According to GAM, orthorhombic Rb₃KH₄Po₄ in Imm2 has a volume of 36.3 Å³/atom.
At the PBEsol level, monoclinic In₂Ir in C2/m ((001) plane strained biaxially by +1.5%) shows a volume of 20.1 Å³/atom.
At the r2SCAN level, NaRhF6 in R-3 (remark: doubtful: two programs disagree under PBEsol) shows a volume of 14.0 Å³/atom.
At the HSE06 level, rhombohedral BiNa₂CsF₆ in R3 shows a volume of 17.9 Å³/atom.
At the PET-OMAD-S (machine-learned potential) level, trigonal MgP₂O₆ in P3̄1m shows a volume of 8.7 Å³/atom.
At the PET-MAD-S 1.6 (machine-learned potential) level, hexagonal Co₃Si in P6₃/mmc ((101̄0) plane strained biaxially by +1%) shows a volume of 10.2 Å³/atom.
According to MACE-MPA-0 (machine-learned potential), rhombohedral AlIrRu₄Mo₂ in R3̄m has a volume of 14.6 Å³/atom.
At the PBEsol level, W2TiC3 in Cm shows a volume of 10.3 Å³/atom.
At the r2SCAN level, tetragonal Al₂Se₅ in I4/m ((001) plane strained biaxially by +0.5%) shows a volume of 25.5 Å³/atom.
As measured, unstrained AgCl (Fm-3m) has a volume of 21.33 Å³/atom (diffraction). According to PBEsol, rocksalt AgCl (-0.8% uniaxial deformation along [111]) has a volume of 20.2 Å³/atom.
According to r2SCAN, monoclinic Zn₃Mg₃S₂Te₄ in Cm has a volume of 27.4 Å³/atom.
According to PBEsol, NiAgIn4 in P4/mmm (at 6 GPa) has a volume of 19.8 Å³/atom.
According to mBEEF, monoclinic SnBaK₄Se₂Te₂ in Pm has a volume of 44.9 Å³/atom.
In the lab, Rh3Ta (Pm-3m) shows a volume of 14.38 Å³/atom (diffraction). According to HISS+SOC, L12 Rh₃Ta has a volume of 14.1 Å³/atom.
At the SCAN level, tetragonal Ba₂NaSbO in P4/mmm shows a volume of 28.6 Å³/atom.
At the AM05 level, rhombohedral GaSb in R3̄m (+2% uniaxial deformation along [0001]) shows a volume of 29.3 Å³/atom.
According to PBEsol, chalcopyrite CuBSe₂ in I4̄2d (-1.5% uniaxial deformation along [001]) has a volume of 16.5 Å³/atom.
At the HSE06 level, InBiO4 in P2/c (-1.5% biaxial strain in the (001) plane) shows a volume of 12.7 Å³/atom.
Measurements on NaAlSe2 (C2/c) find a volume of 24.88 Å³/atom (diffraction). At the PBEsol level, NaAlSe2 in I-42d shows a volume of 25.8 Å³/atom.
Experiment gives CdSe (P63mc) a volume of 28.05 Å³/atom (diffraction). According to HSE06, rhombohedral CdSe in R3m has a volume of 29.0 Å³/atom.
At the r2SCAN level, tetragonal CuW in P4/mmm shows a volume of 13.7 Å³/atom.
In the lab, RuS2 (Pa-3) shows a volume of 14.72 Å³/atom (diffraction). At the r2SCAN level, orthorhombic RuS₂ in Pnnm shows a volume of 15.4 Å³/atom.
At the r2SCAN level, orthorhombic ordered Mo₀.₅W₀.₅Co₃ in Cmmm (remark: doubtful) shows a volume of 11.5 Å³/atom.
According to SOGGA, tetragonal SnAlRe in I4mm has a volume of 16.1 Å³/atom.
According to rVV10, rhombohedral ZrAg₂Cl₆ in R3̄ ((0001) plane strained biaxially by +2%) has a volume of 25.3 Å³/atom.
According to PBEsol, cubic PtIrScAg in F4̄3m has a volume of 16.1 Å³/atom.
In the lab, SrO2 (I4/mmm) shows a volume of 13.76 Å³/atom (diffraction). At the PBE0-1/3 level, SrO2 in Cmcm shows a volume of 17.2 Å³/atom.
At the PET-OMAD-S (machine-learned potential) level, rhombohedral VKCl₆ in R3̄ shows a volume of 24.3 Å³/atom.
At the HSE06 level, tetragonal YCaNO in P4/mmm shows a volume of 14.2 Å³/atom.
According to PBEsol, Ni3TeO6-type ScSbMn₂O₆ (remark: not the ground state) has a volume of 11.5 Å³/atom.
According to r²SCAN+SOC, tetragonal CuAg₂SiTe₄ in I4̄2m (+3% uniaxial deformation along [001]) has a volume of 28.9 Å³/atom.
At the SG4 level, tetragonal RhTi₂ in I4/mmm ((001) plane strained biaxially by -2.4%) shows a volume of 14.5 Å³/atom.